crystal & space group & case & functional & remark & result & experiment \\
\hline
Si3C2Ge & Cm, #8 & - & PBEsol & - & density of states within about 0.4 eV of the Fermi energy 0.163 states/eV per atom & - \\
Li8WO6 & R-3, #148 & +3% biaxial strain in the (0001) plane & PBEsol & doubtful & density of states within about 0.4 eV of the Fermi energy 0.463 states/eV per atom & - \\
scandium monoselenide & P-3m1, #164 & +1% biaxial strain in the (0001) plane & PBE+D3(BJ) & - & density of states within about 0.4 eV of the Fermi energy 0.464 states/eV per atom; energy difference ΔE with respect to the unstrained lattice 1.535 meV/atom; half-trace of the in-plane stress tensor (compression negative) 1.157 GPa & - \\
Sr3Co2O5Cl2 & I4/mmm & +2% biaxial strain in the (001) plane & PBEsol & - & density of states within about 0.4 eV of the Fermi energy 0.577 states/eV per atom; spin polarisation in the vicinity of the Fermi level -68.85 %; half-trace of the in-plane stress tensor (compression negative) 2.512 GPa & - \\
CdCoO2 & P-4m2 & - & PBE & doubtful & density of states within about 0.4 eV of the Fermi energy 0.484 states/eV per atom & - \\
Ga2B4N5As & P3m1, #156 & - & PBE+D3 & - & density of states within about 0.4 eV of the Fermi energy 0.183 states/eV per atom & - \\
Ga2NSb & P3m1, #156 & on the lattice of Ga2NAs & PBEsol & - & density of states within about 0.4 eV of the Fermi energy 0.260 states/eV per atom & - \\
δ-MoN & P63mc & +3.6% uniaxial strain along [0001] & r²SCAN & - & density of states within about 0.4 eV of the Fermi energy 0.423 states/eV per atom & - \\
TiNbTa2Si8 & C222 & -3.6% biaxial strain in the (010) plane, other dimensions held & r²SCAN & - & density of states within about 0.4 eV of the Fermi energy 0.267 states/eV per atom & - \\
VGe2Sb & P3m1 & at 4 GPa & LDA & - & density of states within about 0.4 eV of the Fermi energy 0.702 states/eV per atom & - \\
ZrTi2MoSi8 & C222, #21 & - & PBE & - & density of states within about 0.4 eV of the Fermi energy 0.349 states/eV per atom & - \\
TiMn2 & P63/mmc & - & rVV10 & - & density of states within about 0.4 eV of the Fermi energy 1.302 states/eV per atom & - \\
elemental iron & I4/mmm, #139 & -3% biaxial strain in the (100) plane & PBE & - & density of states within about 0.4 eV of the Fermi energy 1.302 states/eV per atom; highest spin magnetic moment among all atomic sites 1.336 Bohr magnetons; half-trace of the in-plane stress tensor (compression negative) -16.48 GPa & unstrained Fe (γ (fcc)): ordered moment 0.7 μB (for Fe, precipitates in fcc copper, 1.5-4.6 K, neutron diffraction) \\
Ba10InAl10Sn & Pmm2, #25 & - & r²SCAN & - & density of states within about 0.4 eV of the Fermi energy 0.498 states/eV per atom & - \\
Ir8GeSi7 & Cm & - & PBEsol & - & density of states within about 0.4 eV of the Fermi energy 0.448 states/eV per atom & - \\
NbW2MoSe8 & Pmm2, #25 & -1.2% uniaxial strain along [001] & rev-vdW-DF2 & doubtful: the average over energy may be far from the value at the Fermi level itself, and can even change the other way & density of states within about 0.4 eV of the Fermi energy 0.268 states/eV per atom & - \\
HfTa3Cr2C6 & C2, #5 & spins alternating (001) planes & r²SCAN & - & density of states within about 0.4 eV of the Fermi energy 0.253 states/eV per atom; highest spin magnetic moment among all atomic sites 2.449 Bohr magnetons & - \\
Mn3InC & Pm-3m, #221 & spins ferromagnetic & PBE & - & density of states within about 0.4 eV of the Fermi energy 0.897 states/eV per atom; spin polarisation in the vicinity of the Fermi level -30.52 %; highest spin magnetic moment among all atomic sites 1.435 Bohr magnetons & - \\
WMoN2 & P-3m1 & - & LDA & doubtful: the cells may differ in a second way, such as a distortion that only some of them made, so their differences needn't come from the stated change & density of states within about 0.4 eV of the Fermi energy 0.439 states/eV per atom; configurational energy (Cm ordering taken as zero) 8.853 meV/atom & - \\
Sn2SSe3 & P-6m2, #187 & - & optB88-vdW & - & density of states within about 0.4 eV of the Fermi energy 0.418 states/eV per atom & - \\
Zr5CuSn3 & P6_3/mcm, #193 & -1.5% uniaxial strain along [0001] & PBEsol & - & density of states within about 0.4 eV of the Fermi energy 0.757 states/eV per atom; energy difference ΔE with respect to the unstrained lattice 3.012 meV/atom; uniaxial tensile stress (negative in compression) -3.100 GPa & - \\
Ir5Sn7 & I4mm, #107 & -1.5% uniaxial strain along [001] & LDA & doubtful & density of states within about 0.4 eV of the Fermi energy 0.380 states/eV per atom & - \\
Nb3CN2 & Immm, #71 & - & PBE & - & density of states within about 0.4 eV of the Fermi energy 0.435 states/eV per atom; configurational energy (Pmmn ordering taken as zero) -14.24 meV/atom & - \\
Nb2ZrMoO8 & Pmm2, #25 & +1.5% uniaxial strain along [010] & PBEsol & doubtful: the cells may be in different spin or electronic states, so their differences needn't come from the stated change & density of states within about 0.4 eV of the Fermi energy 0.583 states/eV per atom; spin polarisation in the vicinity of the Fermi level -12.05 %; highest spin magnetic moment among all atomic sites 1.549 Bohr magnetons; energy difference ΔE with respect to the unstrained lattice -19.72 meV/atom & - \\
ZrTa3Nb4N8 & P3m1, #156 & - & rev-vdW-DF2 & - & density of states within about 0.4 eV of the Fermi energy 0.230 states/eV per atom & - \\
SnPt3SSe7 & P3m1 & - & r2SCAN+rVV10 & - & density of states within about 0.4 eV of the Fermi energy 0.164 states/eV per atom & - \\
VCoSi & Pnma & - & LDA & - & density of states within about 0.4 eV of the Fermi energy 0.815 states/eV per atom & - \\
MgTi11Si8 & P4/m, #83 & +0.8% biaxial strain in the (001) plane & LDA & - & density of states within about 0.4 eV of the Fermi energy 0.746 states/eV per atom & - \\
Hf5ZrN6 & P2/m, #10 & -1% uniaxial strain along [010] & PBEsol & - & density of states within about 0.4 eV of the Fermi energy 0.288 states/eV per atom; energy difference ΔE with respect to the unstrained lattice 1.340 meV/atom; uniaxial tensile stress (negative in compression) -3.669 GPa & - \\
Mn3Co2Ni7 & P2/m, #10 & - & WC & - & density of states within about 0.4 eV of the Fermi energy 1.280 states/eV per atom; spin polarisation in the vicinity of the Fermi level 22.58 %; highest spin magnetic moment among all atomic sites 2.752 Bohr magnetons & - \\
hexagonal close-packed nickel & - & no spin & PBEsol & doubtful & density of states within about 0.4 eV of the Fermi energy 2.241 states/eV per atom & - \\
Sr2Cu3O4Cl2 & I4/mmm, #139 & - & r²SCAN & - & density of states within about 0.4 eV of the Fermi energy 0.165 states/eV per atom; spin polarisation in the vicinity of the Fermi level 11.38 %; highest spin magnetic moment among all atomic sites 0.657 Bohr magnetons & ordered moment 0.8 μB (single crystal, for Cu, 10 K, neutron diffraction) \\